Within DFT-r2SCAN, Rh₃PdSn₄ (Pm, #6) is found to have a single-crystal elastic constant C44 of 43.4 GPa, a single-crystal elastic constant C55 of 72.7 GPa, a single-crystal elastic constant C66 of 93.5 GPa, a single-crystal elastic constant C15 of 0.8 GPa, a single-crystal elastic constant C25 of -1.4 GPa and a single-crystal elastic constant C35 of 1.7 GPa.

As measured, HfO2 (P21/c) has a shear modulus of 109.2 GPa (powder, sonic resonance at room temperature). As measured, HfO2 (PbCl2 type, Pnma) has a bulk modulus of 340 GPa. As measured, HfO2 (monoclinic, P21/c) has a Young's modulus of 240 GPa (298 K). As measured, HfO2 (phase not stated) has a Poisson's ratio of 0.2. As measured, HfO2 (tetragonal, P42/nmc) has a density of 10 g/cm³. anatase HfO₂ was studied in DFT-r2SCAN, where its elastic shear modulus equals 49.3 GPa, its Young's modulus (Y) equals 136 GPa, its Poisson's ratio σ equals 0.38, its mass density equals 8.32 g/cm³, its K equals 192 GPa and its universal elastic anisotropy (A_U) equals 2.1.

Cs₂MoBr₅Cl (Fmm2, #42) was studied in r²SCAN+U+rVV10, where its max. atomic-sphere spin moment m_s equals 1.47 μB.

Within r²SCAN+rVV10 shifted to the HSE06 gap, KLaCdBr₆ (P3̄1c, #163) is found to have a direct absorption edge (α = 1 μm⁻¹) of 4.82 eV, a calculated onset–gap separation (E_onset − E_gap) of 0.06 eV, a direct absorption edge (α = 10 μm⁻¹) of 5.08 eV, an α_direct at λ = 589 nm of 0.00 per μm and a maximum theoretical PV efficiency for a 0.5-micrometer-thick absorber (direct absorption only) of 0.0 %.

Ba₈As₄OF₂ (I4/mmm, #139) was studied in r²SCAN+rVV10 shifted to the HSE06 gap, where its refractive index in the long-wavelength limit equals 2.62, its clamped-ion dielectric permittivity ε(∞) equals 6.86, its n at 589 nm equals 2.96, its Δn(λ → ∞) equals 0.081, its optical anisotropy Δn (589 nm) equals 0.012 and its direct absorption edge (α = 1 μm⁻¹) equals 1.46 eV.

Ca₂In₃Sn (Pmm2, #25) was studied in DFT-r2SCAN, where its free-carrier plasma frequency equals 5.39 eV, its Fermi-surface rms average of v_F equals 8.08 ×10⁵ m/s, its figure of merit ρ_0λ equals 14.6 ×10⁻¹⁶ Ω m², its lowest plasma frequency ω_p equals 5.00 eV, its largest principal value of ω_p equals 5.94 eV and its ρ × λ (best axis) equals 12.9 ×10⁻¹⁶ Ω m².

Within DFT-r2SCAN, Sc₂Rh₅ZnGe₂ (P4/mbm, #127) is found to have a lightness (L*) of 79, an a* coordinate in CIELAB color space of 1, a b* of 7 and a metric chroma C*_ab of 7.

Within DFT-r2SCAN, K₂SrCeF₈ (I4̄m2, #119) is found to have a heat of formation of -3.8 eV atom⁻¹.

Within DFT-r2SCAN, Ba₄AmO₅ (I4, #79) is found to have a net spin moment of 0.0 Bohr magnetons per atom.

Within DFT-r2SCAN, Sr2MgAu2 (C2/m) is found to have a gold 5d occupation number per atom of 9.9 and a centroid of the occupied Au 5d PDOS (E_F = 0) of -4.83 eV.

Within DFT-r2SCAN, Nb₂Au₂Al (Cmmm, #65) is found to have an average QTAIM atomic volume of Nb of 16.3 Å³, an average QTAIM atomic volume of Au of 21.0 Å³ and an average QTAIM atomic volume of Al of 11.0 Å³.

Li₄MgTeO₆ (C2, #5) was studied in DFT-r2SCAN, where its electron effective mass at 10° from [101] equals 0.58 m0, its effective mass of electrons along the crystallographic b axis equals 0.66 m0 and its electron effective mass at 10° from [101̄] equals 0.86 m0.

ScHfS3 (P-6c2) was studied in DFT-r2SCAN, where its heat of formation equals -1.9 eV atom⁻¹.

Ti₅VMn₄ (P4/mmm, #123) was studied in DFT-r2SCAN, where its Ti 3d partial density of states at the Fermi level per eV per Ti atom equals 0.85, its V 3d partial density of states at the Fermi level per eV per V atom equals 0.80 and its Mn 3d partial density of states at the Fermi level per eV per Mn atom equals 0.94.

Within r²SCAN shifted to the HSE06 gap, Pb2Cd(BO3)2 (C2/m) is found to have a n(589 nm) at 13° from c of 2.07, a refractive index at 589 nm for light polarized along b of 2.16 and an index of refraction at 16° to the a-axis for a wavelength of 589 nm of 2.25.

Co₅Ni₄Pt (P1, #1) was studied in DFT-r2SCAN, where its Co 3d partial density of states at the Fermi level per eV per Co atom equals 0.88, its Ni 3d partial density of states at the Fermi level per eV per Ni atom equals 0.78 and its Pt 5d partial density of states at the Fermi level per eV per Pt atom equals 0.46.

CsSrVI₆ (C2, #5) was studied in DFT-HSE06, where its calculated smallest direct band-gap energy E_g,dir equals 2.12 eV and its calculated electronic band gap E_g with SOC included equals 1.88 eV.

Y2NiPt4Si3 (P-4m2) was studied in DFT-r2SCAN, where its average Bader charge of Y equals 1.84 e, its average Bader charge of Ni equals 0.05 e, its average Bader charge of Pt equals -1.65 e and its average Bader charge of Si equals 0.95 e.

Within DFT-r2SCAN, Ti2Nb4Si3C3 (C2/c) is found to have a heat of formation of -0.7 eV atom⁻¹.

SrMgAu₂In (I4̄m2, #119) was studied in DFT-r2SCAN, where its size of the Mg NMR quadrupolar coupling C_Q equals 0.239 MHz, its highest Mg NQR frequency equals 0.072 MHz, its V_zz(In) equals -3.06 ×10²¹ V/m², its EFG asymmetry parameter η at the In site equals 0.00, its size of the In NMR quadrupolar coupling C_Q equals 57.2 MHz and its highest In NQR frequency equals 9.53 MHz.

Within DFT-r2SCAN, NiPt₂Cu (P4/mmm, #123) is found to have an electronic DOS at the Fermi energy of 0.68 per eV per atom.

Within r²SCAN+rVV10, C₁₂H₁₂CoO₆ (P2₁/c, #14) is found to have a cobalt 3d occupation number per atom of 7.2, an occupied Co 3d band center relative to the valence band maximum of -1.90 eV, a hydrogen 1s occupation number per atom of 0.6, an occupied H 1s band center relative to the valence band maximum of -7.29 eV, a carbon 2p occupation number per atom of 2.6 and an occupied C 2p band center relative to the valence band maximum of -5.97 eV.

Within DFT-r2SCAN, BaGa₂O₄ (Cmc2₁, #36) is found to have a Pugh's ratio B/G of 2.14, a speed of sound (longitudinal) of 4.95 km/s, a transverse sound velocity of 2.66 km/s, a mean acoustic wave velocity of 2.97 km/s, a Debye temperature θ_D of 356 K and a lower limit of lattice thermal conductivity of 0.93 W/(m·K).

Within r²SCAN+U, Mn₅OF₁₁ (P1, #1) is found to have an elastic shear modulus of 22.2 GPa, a Young's modulus (Y) of 53.7 GPa, a Poisson's ratio σ of 0.21, a mass density of 3.65 g/cm³, a K of 28.3 GPa and a universal elastic anisotropy (A_U) of 1.1.